tetragonal BiZrK (space group P4/nmm, No. 129) by r2SCAN meta-GGA → heat of formation -0.40 eV atom⁻¹
cubic Bi3Na (space group Pm-3m, No. 221) by r²SCAN+rVV10 → heat of formation -0.12 eV atom⁻¹
tetragonal ZnSb2O6 (space group P4_2/mnm, No. 136) by HSE06 hybrid DFT → calculated energy gap 2.85 eV; vs observed: optical gap 3.38 eV (the weak onset of a forbidden direct transition, at an unstated temperature, from a Tauc plot, on a single crystal)
YTaRu4Sn2 (space group I41/amd) by r2SCAN meta-GGA → V/N 16.8 Å³ per atom
hexagonal MoO3(12-30) surface (space group P6_3/m, No. 176) by r2SCAN meta-GGA → specific surface energy 0.28 J m⁻²
orthorhombic HfEr2SeS4 (space group Pnma, No. 62) by r2SCAN meta-GGA → shear modulus 51 GPa, E-modulus 129 GPa
ErScZr2Ru4 (space group P4/mmm) by Meep, on r²SCAN → ER of the wire-grid polarizer (WGP) at 365 nm 49.3 dB, TM transmittance of the wire-grid polarizer at 365 nm 60 %
orthorhombic IrRh6RuV (space group Fmm2, No. 42) by r2SCAN meta-GGA → ratio of the two largest principal plasma energies (smaller/larger) 0.86, solar absorption efficiency of a flat surface 21 %, daylight transmittance at a film thickness of 10 nm 8 %, plasmonic quality factor −ε1/ε2 at 633 nm 0.76, reflectance (633 nm) 78 %, absolute reflectance anisotropy between polarizations at 633 nm 0 points
V2Mn5Co2Al3 (space group P-3m1) by r2SCAN meta-GGA → heat of formation -0.34 eV atom⁻¹
cubic Ta2TlKO6 (space group Fm-3m, No. 225) by r2SCAN meta-GGA → ρ_calc 8.97 g/cc, signed distance to the hull of all other phases (positive above) 52 meV atom⁻¹, energy of cohesion 6.24 eV atom⁻¹
rhombohedral La2Ba3Ge2S4 (space group R-3m, No. 166) by r²SCAN+rVV10 → shear modulus 33 GPa, E-modulus 84 GPa
tetragonal Tl2Sc5O2 (space group P4/mmm, No. 123) by r2SCAN meta-GGA → heat of formation -1.66 eV atom⁻¹
SiBCP (space group R3m) by r2SCAN meta-GGA → V/N 11.2 Å³ per atom
LiGaTi2O6 (space group P-31m) by r2SCAN meta-GGA → net magnetic moment μ 0.00 μ_B/atom
monoclinic NbOI2 (space group C2, No. 5) by r²SCAN+rVV10 → heat of formation -1.47 eV atom⁻¹
Mn3NTe (space group Pm-3m), double counting: fixed, bands: r2scan, kelvin: 600 by r²SCAN+DMFT at 600 K with a fixed double counting, paramagnetic, with an assumed rate for phonons → DMFT resistivity at 600 K 285 μΩ·cm, S(600 K) from paramagnetic DMFT -29 μV K⁻¹
monoclinic ScYO2F2 (space group P2_1, No. 4) by r2SCAN meta-GGA → heat of formation -4.12 eV atom⁻¹
Cs3NiO3 (space group P-1), temperature: 300 by Boltzmann equation in r²SCAN+U (remark: without scattering by spins) → average κ_lat (r2SCAN+U, 300 K) 0.52 W/m-K, smallest principal value of the lattice thermal conductivity tensor at 300 K from the Boltzmann transport equation with r²SCAN+U 0.43 W/m-K, lattice thermal conductivity anisotropy κ_max/κ_min at 300 K (r2SCAN+U, BTE) 1.43
LiHfZrIr2CuSn2 (space group R3m), temperature: 600, bands: hse06, carriers: holes, doping: 19 by strained cells' stresses (r²SCAN+rVV10) → longitudinal elastic stiffness given to AMSET 233 GPa
chalcopyrite MgSiP2 (space group I-42d, No. 122) by HSE06 hybrid DFT → V/N 20.8 Å³ per atom; vs observed: volume 20.65 Å³/atom (diffraction)
rhombohedral In3NaCl4 (space group R3m, No. 160) by r²SCAN+rVV10 → net magnetic moment μ 0.00 μ_B/atom
ZrNb3O6 (space group P6322), (21-30) surface by r2SCAN meta-GGA → E_vac − EF 3.48 eV
cubic Ga4Mg7Ba2Rb2F24 (space group Fd-3m, No. 227) by PBEsol, quasi-harmonic to first order → orientationally averaged linear TEC α at T = 300 K (GGA-PBEsol) 22.6 10⁻⁶/K, GGA-PBEsol mean Grüneisen coefficient at 300 K 1.51, (∂P/∂T)_V at 300 K from PBEsol 4.01 MPa/K
Pt2IrTeSe5 (space group P2/m) by r2SCAN meta-GGA → heat of formation -0.41 eV atom⁻¹
orthorhombic AlAgMg(110) surface (space group Cmcm, No. 63), alternate slab termination by r2SCAN meta-GGA → specific surface energy 0.99 J m⁻²
orthorhombic Pt2CdCuO6 (space group Cmmm, No. 65) by r²SCAN+U → V/N 11.4 Å³ per atom
triclinic W3Nb2HfMgLi2O18 (space group P1, No. 1) by r2SCAN meta-GGA → ρ_calc 6.44 g/cc, signed distance to the hull of all other phases (positive above) 43 meV atom⁻¹, energy of cohesion 6.37 eV atom⁻¹
Zr6NbN8 (space group Amm2), no spin by r2SCAN meta-GGA → ρ_calc 6.67 g/cc, energy of cohesion 7.02 eV atom⁻¹, density of states at the Fermi level 0.205 per eV per atom
corundum (Al2O3) by HSE06 hybrid DFT → calculated energy gap 8.10 eV; vs observed: band gap 9.0 eV (sapphire)
orthorhombic Zr5Lu8O22 (space group Amm2, No. 38) by r²SCAN0 → net magnetic moment μ 0.00 μ_B/atom
monoclinic BiIO7S (space group P2_1/c, No. 14) by r²SCAN+rVV10 → bulk elastic modulus 42 GPa
ZnSiAs2 (space group P-4m2) by G₀W₀@r²SCAN, with spin-orbit coupling where it matters, at 300 K → m*_DOS (holes, G0W0) 0.28 mₑ